{"formula": "SnGeS3", "sg": "R-3", "xc": "rVV10", "mean atomic volume [A^3/atom]": 23.8, "observed": "SnGeS3 (P21/c): volume 24.47 Å³/atom (diffraction)"}
{"formula": "RbGaBiH", "sg": "P3m1", "xc": "HSE", "mean atomic volume [A^3/atom]": 28.1}
{"formula": "Cu2Al3", "sg": "P-3m1", "xc": "r²SCAN", "mean atomic volume [A^3/atom]": 14.5}
{"formula": "CsGeH3", "sg": "R3m", "xc": "r²SCAN", "mean atomic volume [A^3/atom]": 20.0}
{"formula": "Mg₃STe₂", "sg": "P-3m1", "xc": "LDA+SOC", "mean atomic volume [A^3/atom]": 22.3}
{"formula": "Ta₄WCr", "sg": "P4/mmm", "xc": "GGA-PBEsol", "mean atomic volume [A^3/atom]": 16.2}
{"formula": "Ti3NbRu", "sg": "R3m", "xc": "PET-OMat-S (machine-learned potential)", "mean atomic volume [A^3/atom]": 16.3}
{"formula": "Li₂Hg₂PSb", "sg": "R3m", "case": "uniaxially strained by -1.5% along [1-100]", "xc": "LDA", "mean atomic volume [A^3/atom]": 20.7}
{"formula": "MgSc₃Ir₂", "sg": "P4/mmm", "xc": "SCAN", "mean atomic volume [A^3/atom]": 19.1}
{"formula": "BaSrAu₂Si₄P₆", "sg": "Pm", "xc": "SevenNet-0 (machine-learned potential)", "mean atomic volume [A^3/atom]": 23.8}
{"formula": "V₂Co₃", "sg": "I4/mmm", "xc": "GGA-PBEsol", "mean atomic volume [A^3/atom]": 11.1}
{"formula": "ZrNi₂Cu", "sg": "I4/mmm", "xc": "r2SCAN-L", "mean atomic volume [A^3/atom]": 13.5}